[r2SCAN] In5Ag5Mg2 (Pmmm, No. 47): average volume per atom = 22.7 A^3/atom
[r2SCAN+U] Cu2SrRaO4 (P4/mmm, No. 123): average volume per atom = 14.6 A^3/atom
[r2SCAN] Y2Co2Ga (Cmmm): average volume per atom = 19.6 A^3/atom
[r2SCAN+U] VSc2O5 (Pna21, No. 33): average volume per atom = 11.0 A^3/atom [lab value: VSc2O5 (I-4): volume 11.08 Å³/atom (296 K, diffraction)]
[r2SCAN] KF6H (C2/m, No. 12): average volume per atom = 15.1 A^3/atom
[r2SCAN] Ag2Ti (P6/mmm, No. 191): average volume per atom = 16.9 A^3/atom
[r2SCAN+rVV10] C20H24N8O6S6 (P-1): average volume per atom = 10.3 A^3/atom
[r2SCAN+rVV10] MgPbCs2I6 (Fm-3m, No. 225): average volume per atom = 44.0 A^3/atom
[r2SCAN] Ga7Au4Y3 (C2/m, No. 12): average volume per atom = 19.1 A^3/atom
[r2SCAN] In5Pt11 (P2/m, No. 10): average volume per atom = 16.5 A^3/atom
[r2SCAN] Nb2Pd (P4/nmm): average volume per atom = 17.0 A^3/atom
[r2SCAN] GaIrRhV (I-4m2, No. 119): average volume per atom = 13.7 A^3/atom